DFT results

At the LDA+SOC level, LaPd3Ni2 (P6/mmm) shows a D(E) averaged from about 0.2 eV below to about 0.2 eV above E$_F$ of 1.013 states/eV per atom.

According to PBEsol, Ag$_2$Sn$_3$Sr (P6/mmm, No. 191) (same cell size and shape as SrAg$_2$Al$_3$) has a D(E) averaged from about 0.2 eV below to about 0.2 eV above E$_F$ of 0.324 states/eV per atom.

At the PBEsol+SOC level, L10 CoPt (P4/mmm, No. 123) ((001)-plane biaxial strain: -2.25%) shows a D(E) averaged from about 0.2 eV below to about 0.2 eV above E$_F$ of 1.043 states/eV per atom, a highest spin moment of any atom of 1.748 Bohr magnetons and a largest orbital moment magnitude on any atom of 0.088 Bohr magnetons. As measured, CoPt (P4/mmm) has an ordered moment of 1.7 μB (for Co, on a powder).

According to MS-PBEl, As$_3$BGa$_4$N$_2$ (R3m, No. 160) has a D(E) averaged from about 0.2 eV below to about 0.2 eV above E$_F$ of 0.127 states/eV per atom.

According to HSE06, AuNb (P4/mmm, No. 123) ((001)-plane biaxial strain: +2%) has a D(E) averaged from about 0.2 eV below to about 0.2 eV above E$_F$ of 0.589 states/eV per atom, an average electron speed at the Fermi level of 6.726 10⁵ m/s, a strain energy per atom of 13.23 meV/atom and an avg. in-plane stress (+ = tension) of 5.630 GPa.

According to r2SCAN, Mo$_2$Si$_2$V (P4/mbm, No. 127) ((001)-plane biaxial strain: -2.4%) has a D(E) averaged from about 0.2 eV below to about 0.2 eV above E$_F$ of 0.728 states/eV per atom, a strain energy per atom of 16.30 meV/atom and an avg. in-plane stress (+ = tension) of -7.924 GPa.

According to r2SCAN, SeTe$_3$Ti (Ama2, No. 40) has a D(E) averaged from about 0.2 eV below to about 0.2 eV above E$_F$ of 0.240 states/eV per atom, a Voigt–Reuss–Hill shear modulus of 23.64 GPa, a Young's modulus (Voigt–Reuss–Hill average) of 56.75 GPa, a Voigt-Reuss-Hill Poisson ratio ν$_{VRH}$ of 0.200, an aggregate compressional wave velocity V$_P$ of 3.253 km s⁻¹ and a speed of sound (shear waves, polycrystal) of 1.991 km s⁻¹.

According to PBEsol, Y2TaNbSn2 (P-4m2) (+1.5% shear strain between [110] and [001]) has a D(E) averaged from about 0.2 eV below to about 0.2 eV above E$_F$ of 1.042 states/eV per atom, a strain energy per atom of 0.825 meV/atom and a tangential stress of 0.763 GPa.

At the BLYP level, Ag$_3$Pt (I4/mmm, No. 139) (same cell size and shape as PtZn$_3$) shows a D(E) averaged from about 0.2 eV below to about 0.2 eV above E$_F$ of 0.283 states/eV per atom and an average electron speed at the Fermi level of 9.247 10⁵ m/s.

According to WC, Al$_4$DyNb$_2$ (I4/mmm, No. 139) has a D(E) averaged from about 0.2 eV below to about 0.2 eV above E$_F$ of 2.765 states/eV per atom, a spin polarisation near the Fermi level of -80.25 % and a highest spin moment of any atom of 4.829 Bohr magnetons.

According to r2SCAN, CoNi (P4/nmm) has a D(E) averaged from about 0.2 eV below to about 0.2 eV above E$_F$ of 0.870 states/eV per atom, an average electron speed at the Fermi level of 3.584 10⁵ m/s, a spin polarisation near the Fermi level of -71.28 % and a highest spin moment of any atom of 1.942 Bohr magnetons. In the lab, CoNi (alloy, Fm-3m) shows an ordered moment of 1.8 μB (for Co, neutron diffuse scattering).

At the SCAN level, AlAuNb (P6$_3$/mmc, No. 194) shows a D(E) averaged from about 0.2 eV below to about 0.2 eV above E$_F$ of 0.587 states/eV per atom.

According to BEEF-vdW, VWZn (P3m1) has a D(E) averaged from about 0.2 eV below to about 0.2 eV above E$_F$ of 0.810 states/eV per atom and an average electron speed at the Fermi level of 2.867 10⁵ m/s.

At the PBEsol level, BiLa$_3$Se$_2$ (P$\bar{3}$m1, No. 164) ((0001)-plane biaxial strain: +1%) shows a D(E) averaged from about 0.2 eV below to about 0.2 eV above E$_F$ of 0.492 states/eV per atom, a strain energy per atom of 1.507 meV/atom and an avg. in-plane stress (+ = tension) of 0.828 GPa.

At the optB88-vdW level, O$_6$Sr$_2$TiW (C2/m, No. 12) (-2.4% uniaxial strain parallel to [100]) shows a D(E) averaged from about 0.2 eV below to about 0.2 eV above E$_F$ of 0.281 states/eV per atom.

At the r2SCAN level, Fe$_6$GaTl (P4/mmm, No. 123) shows a D(E) averaged from about 0.2 eV below to about 0.2 eV above E$_F$ of 0.542 states/eV per atom, a spin polarisation near the Fermi level of -35.81 %, a highest spin moment of any atom of 2.727 Bohr magnetons and an orbital contribution to the magnetic moment of the most magnetic element of 0.061 Bohr magnetons.